Calculated properties

Compound  Symmetry  System  Theory  Remark  Result  experimental value
Ta4W3Sn  Im-3m  -  r²SCAN+rVV10  -  net magnetization 0.00 Bohr magnetons per atom  -
BaLaNb2O3N3  Pmc21  -  r²SCANh  -  net magnetization 0.00 Bohr magnetons per atom  -
ScGa2  Imma  (011) face  DFT-r2SCAN  -  E_surf 1.16 J/m²  -
SrNb2O4  Pbcm  -  DFT-r2SCAN  -  lattice contribution to the thermal conductivity at 300 K, maximized over direction (Boltzmann equation, r2SCAN functional) 28.88 W m⁻¹ K⁻¹; κL/κL,bulk for a grain size of 50 nm (r2SCAN, 300 K) 53 %  -
InAlO3  Pnma  -  DFT-r2SCAN  -  lattice contribution to the thermal conductivity at 300 K, maximized over direction (Boltzmann equation, r2SCAN functional) 21.19 W m⁻¹ K⁻¹  -
TaNbC2  P4/mmm  -  DFT-r2SCAN  -  mass density 11.06 g/cc; energy above the convex hull of competing phases 23 meV/atom; cohesive energy (E_coh) 8.07 eV atom⁻¹; total density of states (TDOS) at EF 0.33 per eV per atom  -
SrHfTaVCo2RuSb4  R3m  -  DFT-PBEsol  -  mean atomic volume 20.4 A^3/atom  -
CsIrTaO6  Imma  temperature: 300  Boltzmann equation in r²SCAN  without scattering by spins  lattice thermal conductivity (κxx + κyy + κzz)/3 at 300 K in r2SCAN 4.32 W m⁻¹ K⁻¹; r2SCAN BTE phonon thermal conductivity κph in the direction of poorest heat conduction at 300 K 4.22 W m⁻¹ K⁻¹; κph anisotropy ratio (max/min, 300 K, r2SCAN-BTE) 1.06  -
hexagonal diamond Si  -  -  DFT-r2SCAN  -  mass density 2.31 g/cc; energy above the convex hull of competing phases 13 meV/atom; cohesive energy (E_coh) 4.65 eV atom⁻¹  Si (Fd-3m): density = 2328 kg/m³ (300 K, n-type), cohesive energy = 4.68 eV per atom (with the zero-point energy taken out)
Ba2HgTe3  Pnma  (101) surface  DFT-r2SCAN  -  E_surf 0.34 J/m²  -
LaCoN2  I-42d  -  DFT-r2SCAN  -  net magnetization 0.00 Bohr magnetons per atom  -
SrCuBSe3  P2_1  -  HSE06, of the electrons alone, at long wavelengths  -  linear birefringence 0.428; refractive index 2.295  -